{"formula": "ordered Hf0.5Ti0.5O2", "sg": "No. 109", "xc": "DFT-LDA", "remark": "doubtful: it includes the strain energy of another functional's geometry", "formation energy [eV/atom]": -3.63, "experimental value": "HfTiO4 (orthorhombic alpha-PbO2 type, disordered, Pbcn): formation enthalpy = -2034 kJ/mol (powder, 298 K, oxide-melt solution calorimetry with tabulated oxide enthalpies)"}
{"formula": "KCsAl2Si2", "sg": "P4mm", "xc": "DFT-LDA", "formation energy [eV/atom]": -0.14}
{"formula": "Ba2Au3Ga", "sg": "Pmm2", "xc": "r2SCAN meta-GGA", "formation energy [eV/atom]": -0.75}
{"formula": "Pd4Ag4Ge", "sg": "No. 139", "xc": "DFT (PBEsol)", "formation energy [eV/atom]": -0.11}
{"formula": "GaAu2Mg", "sg": "No. 123", "xc": "TM", "formation energy [eV/atom]": -0.33}
{"formula": "Bi2Pt2LaBa", "sg": "No. 164", "xc": "SevenNet-0 (machine-learned potential)", "formation energy [eV/atom]": -0.90}
{"formula": "LaCsSeTe", "sg": "No. 160", "xc": "r2SCAN+D3(BJ)-ATM+SOC", "formation energy [eV/atom]": -1.92}
{"formula": "SnCaAg2Se4", "sg": "No. 121", "xc": "r2SCAN meta-GGA", "formation energy [eV/atom]": -0.74}
{"formula": "ordered In0.8Al0.2N", "sg": "No. 160", "xc": "DFT (PBEsol)", "formation energy [eV/atom]": -0.21}
{"formula": "Ir3FeRb2As4", "sg": "No. 21", "xc": "r2SCAN meta-GGA", "formation energy [eV/atom]": -0.47}
{"formula": "YAgTiS4", "sg": "Imma", "xc": "r2SCAN meta-GGA", "formation energy [eV/atom]": -1.54}
{"formula": "Hg3ZnSe3Te", "sg": "R3m", "xc": "PET-OMAD-S (machine-learned potential)", "formation energy [eV/atom]": -0.27}
{"formula": "Cd2GeSiN4", "sg": "No. 82", "xc": "DFT (PBEsol)", "formation energy [eV/atom]": -0.36}
{"formula": "Cu2CaAs2", "sg": "No. 139", "xc": "PET-OMat-S (machine-learned potential)", "formation energy [eV/atom]": -0.48}
{"formula": "Ru2MnHf", "sg": "No. 123", "xc": "AM05", "remark": "doubtful: it includes the strain energy of another functional's geometry", "formation energy [eV/atom]": -0.28}
{"formula": "GaAuSe2", "sg": "No. 115", "xc": "SevenNet-l3i5 (machine-learned potential)", "formation energy [eV/atom]": -0.28}
{"formula": "Zn2KRbP2", "sg": "No. 164", "xc": "DFT (PBEsol)", "formation energy [eV/atom]": -0.43}
{"formula": "BaAlGaB2O7", "sg": "R3", "xc": "DFT-LDA", "remark": "doubtful: it includes the strain energy of another functional's geometry", "formation energy [eV/atom]": -2.87}
{"formula": "In3As2Sb", "sg": "No. 156", "xc": "r2SCAN meta-GGA", "formation energy [eV/atom]": -0.32}
{"formula": "Cr3Nb", "sg": "No. 71", "xc": "MACE-MPA-0 (machine-learned potential)", "formation energy [eV/atom]": 0.14}
{"formula": "Sc2SnC", "sg": "R-3m", "xc": "r2SCAN+D3(BJ)-ATM", "formation energy [eV/atom]": -0.84}
{"formula": "Fe5S4", "sg": "No. 87", "xc": "DFT (PBEsol)", "formation energy [eV/atom]": -0.47}
{"formula": "InTiSb", "sg": "No. 129", "xc": "PET-OMat-S (machine-learned potential)", "formation energy [eV/atom]": -0.16}
{"formula": "Mg4NaAs3", "sg": "No. 166", "xc": "HSE06 hybrid DFT", "remark": "doubtful: it includes the strain energy of another functional's geometry", "formation energy [eV/atom]": -0.73}
{"formula": "HfSi2C3", "sg": "Imm2", "xc": "r2SCAN meta-GGA", "formation energy [eV/atom]": -0.21}
{"formula": "RuMoGe", "sg": "No. 187", "xc": "DFT-LDA", "formation energy [eV/atom]": -0.19}
{"formula": "Ca3As2", "sg": "No. 164", "xc": "PBEsol+D3", "remark": "doubtful: it includes the strain energy of another functional's geometry", "formation energy [eV/atom]": -1.25}
{"formula": "In2Zn2Ag2Te3Se3", "sg": "No. 1", "xc": "r2SCAN meta-GGA", "formation energy [eV/atom]": -0.51}
{"formula": "HgZnSSe", "sg": "Pmm2", "xc": "r2SCAN meta-GGA", "formation energy [eV/atom]": -0.56}
{"formula": "InK4I3Br2", "sg": "No. 12", "xc": "WC", "remark": "doubtful: it includes the strain energy of another functional's geometry", "formation energy [eV/atom]": -1.47}
{"formula": "GaAuYCd", "sg": "No. 216", "xc": "r2SCAN meta-GGA", "formation energy [eV/atom]": -0.57}
{"formula": "Cd2SnSiBi4", "sg": "No. 82", "xc": "r2SCAN meta-GGA", "formation energy [eV/atom]": 0.12}